Computed values

rhombohedral germanium telluride; SevenNet-0 (machine-learned potential); average volume per atom 28.4 A^3/atom; vs expt.: GeTe (Fm-3m): volume 27.27 Å³/atom (diffraction)
SnGeSe4 in P2/m, sheet, 1 layer; r2SCAN+D3(BJ); formation energy from the elements -0.21 eV atom⁻¹
ordered Al0.75Ga0.25As in P-43m; DFT-PBEsol; crystal density 4.067 g/cm^3; mean nearest-neighbour distance 2.461 Å; a 5.686 Å; avg. distance from Al to its 4 NNs 2.460 Å
tantalum carbide, (001)-oriented film, approximately 11 Å thick, with Ti on the outermost Ta sites; BLYP; density of electronic states g(E) within roughly 0.2 eV on either side of the Fermi level 0.413 states/eV per atom